Rb₂CoO₃ [No. 64] | DFT-PBEsol (remark: not the ground state) | lattice constant a 5.737 Å | lattice constant b 11.68 Å | lattice constant c 12.98 Å | density 4.246 g/cm³ | mean distance to the nearest neighbour 2.101 Å | shortest distance between two atoms 1.710 Å [experimental value: a = 5.87, c = 13.19 Å (single crystal, single-crystal diffraction, on the paper's own axes)]
InGaP₂ [No. 26] | DFT-HSE06 | lattice constant a 3.992 Å | lattice constant b 6.956 Å | lattice constant c 6.587 Å | density 4.476 g/cm³ | mean distance to the nearest neighbour 2.411 Å | shortest distance between two atoms 2.363 Å
Rh₂AuIn [No. 123] | DFT-r2SCAN | lattice constant a 4.412 Å | lattice constant c 3.301 Å
AuZnGe [No. 216], Ni substituting for Zn (Ni_Zn), 1 in 8 | DFT-r2SCAN | lattice constant a 6.055 Å | mean distance from the doped site to its 4 nearest neighbours 2.502 Å | change in volume per atom -1.379 %
ZrGaAl₂ [No. 139], Sn substituting for Ga (Sn_Ga), 1 in 9 | DFT-r2SCAN | lattice constant a 3.928 Å | lattice constant c 9.149 Å | mean distance from the doped site to its 12 nearest neighbours 2.977 Å | change in volume per atom 1.096 %
TiV₂Sn [No. 131] | DFT-r2SCAN | lattice constant a 5.082 Å | lattice constant c 4.922 Å
Cs₂PdBi₂ [No. 15] | DFT-r2SCAN | lattice constant a 7.778 Å | lattice constant b 15.28 Å | lattice constant c 7.030 Å
NbVMo6 [P4/mmm], Zr substituting for Nb, 1 in 4 | DFT-r2SCAN | lattice constant a 4.458 Å | lattice constant c 6.310 Å | mean distance from the doped site to its 8 nearest neighbours 2.776 Å | change in volume per atom 0.592 %
SiO₂ [No. 1], Be substituting for Si (Be_Si) (site 2 of 4), 1 in 8 | DFT-r2SCAN | lattice constant a 4.766 Å | lattice constant b 7.041 Å | lattice constant c 7.231 Å | mean distance from the doped site to its 4 nearest neighbours 1.606 Å | change in volume per atom -1.858 %
Ti₂NbAl₅ [No. 139], Zn substituting for Al (Zn_Al) (next to 8 Al and 4 Nb), 1 in 25 | DFT-r2SCAN | lattice constant a 3.936 Å | lattice constant c 16.36 Å | mean distance from the doped site to its 12 nearest neighbours 2.835 Å | change in volume per atom -0.176 %
Pb₂SSe [No. 47], Cl substituting for Se (Cl_Se) (site 2 of 2), 1 in 6 | DFT-r2SCAN | lattice constant a 4.346 Å | lattice constant b 6.083 Å | lattice constant c 12.79 Å | mean distance from the doped site to its 6 nearest neighbours 3.149 Å | change in volume per atom 0.367 %
V₂W₅C₂N₅ [No. 156], Mo substituting for W (Mo_W) (site 4 of 5), 6.67% Mo | DFT-r2SCAN | lattice constant a 2.849 Å | lattice constant c 19.54 Å | mean distance from the doped site to its 6 nearest neighbours 2.170 Å | change in volume per atom -0.073 %
Cs₃SbTe₃ [No. 160], Ge substituting for Sb (Ge_Sb), 1 in 4 | DFT-r2SCAN | lattice constant a 12.22 Å | lattice constant c 7.824 Å | mean distance from the doped site to its 3 nearest neighbours 2.613 Å | change in volume per atom -0.672 %
Ti₂MoNi [No. 123] | DFT-r2SCAN | lattice constant a 3.112 Å | lattice constant c 6.019 Å | density 7.131 g/cm³ | mean distance to the nearest neighbour 2.662 Å | shortest distance between two atoms 2.658 Å
HfTiV₂Se₈, ultrathin sheet | DFT-PBEsol | lattice constant a 3.434 Å | lattice constant b 11.93 Å | height between the outermost atoms 3.232 Å
Pt₄Pd₃Al [No. 12], Ga substituting for Al (Ga_Al), 1 in 4 | DFT-r2SCAN | lattice constant a 5.535 Å | lattice constant b 5.536 Å | lattice constant c 8.233 Å | mean distance from the doped site to its 12 nearest neighbours 2.735 Å | change in volume per atom 0.151 %
Nb₂MoN₃ [No. 187] | DFT-r2SCAN | lattice constant a 2.948 Å | lattice constant c 16.65 Å
KAg₃ZrSe₄ [No. 215], Br substituting for Se (Br_Se), 1 in 16 | DFT-r2SCAN | lattice constant a 6.527 Å | mean distance from the doped site to its 5 nearest neighbours 3.117 Å | change in volume per atom 1.768 %
Cd3HgO4 [Pmn21] | DFT-r2SCAN | lattice constant a 7.359 Å | lattice constant b 6.372 Å | lattice constant c 5.660 Å | density 7.532 g/cm³ | mean distance to the nearest neighbour 2.193 Å | shortest distance between two atoms 2.179 Å
Ta₅CN₄ [No. 187], W substituting for Ta (W_Ta) (site 3 of 3), 5% W | DFT-r2SCAN | lattice constant a 2.953 Å | lattice constant c 14.38 Å | mean distance from the doped site to its 6 nearest neighbours 2.204 Å | change in volume per atom -0.337 %
NaCl-type NpN | DFT-PBEsol | lattice constant a 4.796 Å | density 15.12 g/cm³ | mean distance to the nearest neighbour 2.398 Å | shortest distance between two atoms 2.398 Å [experimental value: a = 4.887 Å (NaCl type), density 14.2 g/cm³ (X-ray density)]
MnRu₂Sb [No. 225], Cr substituting for Mn (Cr_Mn), 1 in 8 | DFT-PBEsol | lattice constant a 6.162 Å | mean distance from the doped site to its 8 nearest neighbours 2.640 Å | change in volume per atom 0.061 %
Ca₂Mg₃La [No. 123] | DFT-r2SCAN | lattice constant a 3.880 Å | lattice constant c 12.55 Å
MgIrZn2O6 [R3] | DFT-r2SCAN | lattice constant a 5.160 Å | lattice constant c 13.56 Å
Ta₅Nb₂MoC₈ [No. 12] | DFT-r2SCAN | lattice constant a 10.90 Å | lattice constant b 6.304 Å | lattice constant c 6.301 Å
geikielite (MgTiO3) [R-3], Cd substituting for Ti, 12.5% Cd | DFT-HSE06 | lattice constant a 5.080 Å | lattice constant c 13.97 Å | mean distance from the doped site to its 6 nearest neighbours 2.173 Å | change in volume per atom 2.265 %
GeBi₄STe₆ [No. 164], Sn substituting for Bi (Sn_Bi) (next to 6 Te), 1 in 12 | r2SCAN+rVV10 | lattice constant a 4.291 Å | lattice constant c 24.02 Å | mean distance from the doped site to its 6 nearest neighbours 3.103 Å | change in volume per atom -0.826 %
Fe2Si8As3P5 [P1] | DFT-r2SCAN | lattice constant a 6.115 Å | lattice constant b 6.309 Å | lattice constant c 8.668 Å | density 3.970 g/cm³ | mean distance to the nearest neighbour 2.262 Å | mean distance from Si to its 4 nearest neighbours 2.314 Å
LaZnSn [No. 194] | DFT-r2SCAN | lattice constant a 4.580 Å | lattice constant c 17.37 Å
Ti₃RhZn₂ [No. 99] | DFT-r2SCAN | lattice constant a 3.142 Å | lattice constant c 9.244 Å
Zn3S2Se [P31m] | DFT-r2SCAN | lattice constant a 6.703 Å | lattice constant c 6.354 Å
Zr₂Sn₂S₃Se₅ [No. 156] | r2SCAN+rVV10 | lattice constant a 3.756 Å | lattice constant c 24.32 Å